Calculated properties

Q: What does r²SCAN give for CoBaTeO6 (space group No. 149)?
A: The volume is 14.4 Å³/atom.

Task: estimate the r²SCAN result for a (021) slab of sodium orthoantimonate (Na3SbO4) (space group No. 13).
Answer: surface energy 0.81 J/m2

Q: What does r²SCAN give for AgTa3O8 (space group P21/c)?
A: The bulk modulus is 143 GPa.

Q: What does r²SCAN+rVV10 with independent particles and HSE06's gap, at 589 nm give for 3R β-copper thiocyanate?
A: The birefringence at 589 nm, if that lies below the direct gap is 0.714 and the refractive index at 589 nm, if that lies below the direct gap is 2.25.

Q: What does r²SCAN, at 300 K with vibrations give for Ti4LaS8 (space group No. 166)?
A: The volume at 300 K with vibrations by r2SCAN is 21.97 Å³ per atom.

Task: estimate the r²SCAN+rVV10 result for a (150) slab of ZnHf2N (space group No. 63).
Answer: surface energy 2.01 J/m2

Q: What does r²SCAN give for half-Heusler SnPtMn (space group No. 216)?
A: The volume is 19.9 Å³/atom.
Measurements on it find a volume of 20.47 Å³/atom (diffraction).

Q: What does r²SCANh, of the electrons alone, at long wavelengths give for LaRhO3 (space group Pnma)?
A: The birefringence is 0.043 and the refractive index is 2.688.

Task: estimate the Boltzmann equation in PET-MAD, on a structure that the potential relaxed and DFT didn't result for zinc-blende InAs (space group F-43m) (temperature: 300, grain: 20).
Answer: mean lattice thermal conductivity at 300 K by the Boltzmann equation in a learned potential 23.73 W/(m K), lattice thermal conductivity in its best direction at 300 K by the Boltzmann equation in a learned potential 23.73 W/(m K), lattice thermal conductivity in its worst direction at 300 K by the Boltzmann equation in a learned potential 23.73 W/(m K), ratio of the best direction's lattice thermal conductivity to the worst's at 300 K by the Boltzmann equation in a learned potential 1.00, mean lattice thermal conductivity with one isotope of each element at 300 K by the Boltzmann equation in a learned potential 23.77 W/(m K) and mean width of the phonons, as a share of their frequency, at 300 K by the Boltzmann equation in a learned potential 1.28 %
When it is measured, the thermal conductivity is 26 W/(m K) (zincblende, 298 K).

Task: estimate the r²SCAN result for RuTiCa2O6 (space group No. 14).
Answer: energy above competing phases 0 meV/atom and states at Fermi level 0.15 per eV per atom

Q: What does r²SCAN+rVV10 give for RhCaSr2 (space group No. 62)?
A: The net magnetic moment is 0.00 μB/atom.

Task: estimate the HSE06 result for Ti2Al5NaO12 (space group No. 32).
Answer: formation energy -3.05 eV/atom

Q: What does r²SCAN give for Mo2Hg2O7 (space group No. 2)?
A: The shear modulus is 27 GPa and the Young's modulus is 67 GPa.

Task: estimate the r²SCAN+rVV10 result for Au2Ca5 (space group No. 15).
Answer: shear modulus 13 GPa and Young's modulus 34 GPa

Q: What does r²SCAN+rVV10 give for HgGeS (space group No. 59)?
A: The transmittance of daylight through a film 10 nm thick is 15 %, the plasmonic quality −ε1/ε2 at 633 nm is 0.00, the reflectance at 633 nm is 51 % and the contrast of the reflectance between polarisations at 633 nm is 10 points.

Q: What does r²SCAN give for η-Hf3N2?
A: The plasma energy in r2SCAN is 3.61 eV, the resistivity at 300 K of a square wire 8 nm wide in r2SCAN is 37.6 μΩ cm, the phonon-limited resistivity at 77 K by Ziman's formula in r2SCAN is 3.71 μΩ cm, the Drude lifetime of the electrons at 300 K in r2SCAN is 12.8 fs, the rise of the phonon-limited resistivity with temperature at 300 K in r2SCAN is 0.410 % per K and the ratio of the highest to the lowest resistivity by direction in r2SCAN is 1.82.

Q: What does r²SCAN give for Ni4CuS8 (space group No. 216) (remark: the magnetic order is undecided)?
A: The net magnetic moment is 0.04 μB/atom.

Q: What does r²SCAN give for a (312) slab of CuRhV6 (space group No. 200)?
A: The surface energy is 3.00 J/m2.

Q: What does r²SCAN give for Ni7YO12 (space group No. 204)?
A: The volume is 9.1 Å³/atom.

Q: What does r²SCAN+rVV10 give for HgAg2SiTe4 (space group No. 82)?
A: The lattice thermal conductivity along a at 300 K by the Boltzmann equation in r2SCAN is 0.38 W/(m K), the lattice thermal conductivity along b at 300 K by the Boltzmann equation in r2SCAN is 0.38 W/(m K), the lattice thermal conductivity along c at 300 K by the Boltzmann equation in r2SCAN is 0.32 W/(m K), the free path beyond which half of the heat is carried at 300 K by the Boltzmann equation in r2SCAN is 4.3 nm, the mean lattice thermal conductivity with one isotope of each element at 300 K by the Boltzmann equation in r2SCAN is 0.36 W/(m K) and the share of the heat-carrying phonons' scattering that is by four-phonon collisions at 300 K by the Boltzmann equation in r2SCAN is 39.1 %.

Task: estimate the r²SCAN result for MgPd7Au4 (space group P4/mmm).
Answer: calculated band gap 0.00 eV

Task: estimate the r²SCANh result for La4Ga6O15 (space group Ima2) (remark: without LO-TO splitting).
Answer: highest zone-center phonon frequency 770 cm-1

Q: What does r²SCAN give for Nb4TaC4 (space group No. 12)?
A: The volume is 12.3 Å³/atom.

Task: estimate the r²SCAN result for a (11-20) slab of Zn5La (space group No. 191).
Answer: surface energy 1.18 J/m2

Task: estimate the r²SCAN result for TlPt2Se3 (space group P-3m1).
Answer: shear modulus 19 GPa and Young's modulus 47 GPa

Task: estimate the r²SCAN result for the (11-21) surface of DyMgPd (space group P-62m).
Answer: surface energy 1.09 J/m2

Q: What does r²SCAN give for Pd2Mg (space group No. 62)?
A: The product of λ and the phonons' mean square energy in r2SCAN, with any correction for spin-orbit coupling is 28 meV² and the logarithmic mean energy of the phonons that couple is 13.5 meV.

Task: estimate the r²SCAN+U result for ferropseudobrookite (iron dititanate).
Answer: net magnetic moment 0.00 μB/atom

Task: estimate the harmonic phonons in HSE06 (as a correction to r²SCAN's) result for Li2KBO3 (space group No. 62).
Answer: lowest optical phonon at Γ (negative if imaginary) by HSE06 42 cm⁻¹, highest phonon at Γ without the LO shift by HSE06 1354 cm⁻¹, lowest phonon among the waves that double the cell (negative if imaginary) by HSE06 30.2 cm⁻¹, most imaginary phonon (negative, or 0 if there is none) by HSE06 0 cm⁻¹, top of the phonon spectrum by HSE06 1414 cm⁻¹ and mean phonon frequency by HSE06 466 cm⁻¹

Q: What does r²SCAN, for the best-conducting or the mean polarisation give for ZrScN (space group No. 187) (remark: above a zero of ε1 at 0.34 eV that is too damped to count)?
A: The energy of the lowest plasmon for the best-conducting or the mean polarisation is 14.43 eV.

Task: estimate the r²SCAN result for GaBa3N3 (space group No. 176).
Answer: volume 22.9 Å³/atom

Task: estimate the r²SCAN result for a (112) slab of Al4C2SeS (space group No. 82).
Answer: surface energy 1.44 J/m2